Calculated properties

Calculations on ordered Ca3Sn0.5Si0.5O (P4/mmm) (ordering with P4/mmm symmetry, 33% of pairs unlike) with r2SCAN yield an atomic volume of 21.7 A^3/atom.
With vdW-DF2, we obtain for kesterite Cu2ZnGeTe4 (P = 1.5 GPa) an atomic volume of 30.0 A^3/atom.
Calculations on Ga4BPAs4 (Imm2) ((100) plane strained biaxially by -1%) with PET-OMAD-S (machine-learned potential) yield an atomic volume of 19.8 A^3/atom.
With AM05, we obtain for mercury thallium aluminum chloride (Hg2TlAlCl4) (Cm) (remark: doubtful: it relaxed to a cell whose proportions differ from the given one's by over 8%) an atomic volume of 28.3 A^3/atom.
With GFN1-xTB (tight binding), we obtain for Sn3Ge2Si7 (P3m1) ((11-20) plane strained biaxially by -2%) an atomic volume of 24.2 A^3/atom.
Calculations on C26H18Se2 (P-1) (P = 0.5 GPa) with rVV10 (remark: doubtful: the cell isn't fully relaxed) yield an atomic volume of 10.1 A^3/atom. In experiments on C26H18Se2 (P-1) at ambient pressure, the volume is 11.06 Å³/atom (292 K, diffraction).
With PET-MAD-S 1.6 (machine-learned potential), we obtain for HfTi3Si2Ge2 (Pm) (+1% uniaxial strain along [001]) an atomic volume of 16.0 A^3/atom.
Calculations on AsTe (Fm-3m) (uniaxially strained by -1% along [001]) with OFR2 yield an atomic volume of 24.9 A^3/atom.
Calculations on tin platinum sulfide (SnPt4S10) (C2/m) (P = 4.5 GPa) with r2SCAN+D3(BJ) yield an atomic volume of 17.7 A^3/atom.
Calculations on NbWSi3C5 (P3m1) with r2SCAN yield an atomic volume of 11.6 A^3/atom.
With PET-OMat-S (machine-learned potential), we obtain for the Zr-Ti-Au compound Zr2Ti2Au (Cmmm) an atomic volume of 19.6 A^3/atom.
With MS-B86bl, we obtain for chromium heminitride (P4_2/mnm) an atomic volume of 9.7 A^3/atom. Experiment gives Cr2N (P-31m) a volume of 9.97 Å³/atom (diffraction).
Calculations on the Ru-Co-Ni compound Ru5CoNi2 (I4/mmm) with PBEsol yield an atomic volume of 12.3 A^3/atom.
Calculations on La2Lu2SiGeO (Cmcm) with PBEsol yield an atomic volume of 22.4 A^3/atom.
With PBEsol, we obtain for Ga2B2As3Sb (P3m1) (+2% biaxial strain in the (10-10) plane) an atomic volume of 19.4 A^3/atom.
With rev-vdW-DF2, we obtain for TiPt2S2Se4 (P-3m1) ((0001) plane strained biaxially by +2%) an atomic volume of 20.9 A^3/atom.